Simulation summary

Crystal & Symmetry & System & Theory & Remark & Result & measured \\
\hline
Br$_{6}$MgSc$_{2}$ & C2/m, No. 12 & two-dimensional (2D) nanosheet, 2 layers & r2SCAN+D3(BJ) & - & electronic DOS in a window of about ±0.2 eV centered on the Fermi energy 0.644 states/eV per atom & - \\
NbRu5NiAl5 & I-4m2 & neutral N interstitial, 24-atom cell & r2SCAN+SOC & - & electronic DOS in a window of about ±0.4 eV centered on the Fermi energy 0.230 states/eV per atom & - \\
CaHSbZn & R$\bar{3}$m, No. 166 & - & HISS+SOC & - & CBM effective mass 0.49 m₀ & - \\
Ge$_{2}$ScY$_{2}$ & P4/mbm, No. 127 & - & r2SCAN+D3(BJ) & - & atomic volume 22.6 Å³ per atom & - \\
(110) CuSc$_{2}$Y surface & Cmcm, No. 63 & 4.2 Å film & vdW-DF2 & - & work function 2.21 eV & - \\
Se$_{2}$TaTe$_{2}$ & Pma2, No. 28 & - & DFT (PBEsol) & - & electronic DOS in a window of about ±0.4 eV centered on the Fermi energy 0.311 states/eV per atom; enthalpy of mixing ΔH$_{mix}$ from the P4/mcc end members TaTe$_{4}$ and TaSe$_{4}$ -5.805 meV atom⁻¹ & - \\
InNZr$_{2}$ MAX phase & - & point defect Na$_{\mathrm{Zr}}$, 1 in 16 & HISS & - & electronic DOS in a window of about ±0.4 eV centered on the Fermi energy 0.284 states/eV per atom & - \\
Cs3TlGa2O6 & C2/m & - & DFT-LDA & doubtful: it includes the strain energy of another functional's geometry & enthalpy of mixing ΔH$_{mix}$ from the R$\bar{3}$m end members CsTlO$_{2}$ and CsGaO$_{2}$ 14.21 meV atom⁻¹ & - \\
Ba$_{2}$Rh & P$\bar{3}$m1, No. 164 & point defect Vac$_{\mathrm{Rh}}$[0] (site 2 of 2), 36-atom cell, Ba-rich & WC & doubtful: it includes the strain energy of another functional's geometry & formation energy E$_{f}$ -0.39 eV & - \\
(111) dinickel silicide surface & Fm$\bar{3}$m, No. 225 & 6.1 Å film & PBEsol+DMFT & - & largest long-lived d-shell local moment in the paramagnetic state 0.035 Bohr magnetons; maximum equal-time d-shell moment 0.979 Bohr magnetons; mass enhancement m*/m 1.231 & - \\
CoPtNi3 & I4mm & (110) surface, 5.5 Å film & DFT (PBEsol) & - & specific surface energy 2.51 J/m2 & - \\
Ba$_{3}$GaGe$_{6}$Pd$_{3}$Si$_{2}$ & Fmm2, No. 42 & - & DFT (PBEsol) & - & calculated band gap E$_{g}$ 0.00 eV & - \\
Au$_{2}$Ni & - & (001) thin film, about 13 Å thick, with Pd for the outermost Au & r2SCAN meta-GGA & - & calculated band gap E$_{g}$ 0.00 eV & - \\
intermetallic Mg14YMn & P-6m2 & neutral manganese-on-magnesium antisite defect (next to 12 Mg), relative to the pure elements, supercell of 32 atoms & BEEF-vdW & doubtful: it includes the strain energy of another functional's geometry & formation energy E$_{f}$ 0.59 eV & - \\
FePd$_{4}$Pt$_{4}$ & I4/mmm, No. 139 & - & MS1 & - & electronic DOS in a window of about ±0.4 eV centered on the Fermi energy 0.981 states/eV per atom; spin polarization near the Fermi level -7.19 %; largest local spin magnetic moment μ$_{spin}$ 3.478 Bohr magnetons & - \\
(100) MoNZr surface & P4/nmm, No. 129 & 4.8 Å film & PET-OMat-S (machine-learned potential) & - & specific surface energy 2.60 J/m2 & - \\
InAl3PAs3 & P3m1 & (11-20) surface, 6.1 Å film & HISS & - & conduction band minimum below the vacuum level 4.20 eV & - \\
α-NiMoO4 & C2/m & - & LDA+U & - & largest local spin magnetic moment μ$_{spin}$ 1.687 Bohr magnetons & ordered moment 1.62 μB (for Ni, 1.5 K, neutron powder diffraction) \\
Ti4GaC2S & P-6m2 & - & PET-OMAD-S (machine-learned potential) & - & bulk elastic modulus 152 GPa & - \\
Zr3C2N & P-3m1 & (10-10) surface, 11.4 Å film & MACE-MPA-0 (machine-learned potential) & - & specific surface energy 3.38 J/m2 & - \\
B$_{4}$YZr & P6/mmm, No. 191 & point defect Vac$_{\mathrm{B}}$[0], 24-atom cell, from the pure elements & PET-OMAD-S (machine-learned potential) & - & formation energy E$_{f}$ 3.22 eV & - \\
ordered Hf$_{1.5}$Zr$_{0.5}$N & C2/m, No. 12 & - & HISS & - & electronic DOS in a window of about ±0.4 eV centered on the Fermi energy 0.458 states/eV per atom & - \\
(001) thallous triiodide surface & Pnma, No. 62 & 9.6 Å film & HSE06 hybrid DFT & - & ionization potential 6.79 eV & - \\
(010) Bi$_{5}$Sb$_{7}$ surface & Cm, No. 8 & 13.2 Å film & HSE06 hybrid DFT & doubtful: it includes the strain energy of another functional's geometry & specific surface energy 0.44 J/m2 & - \\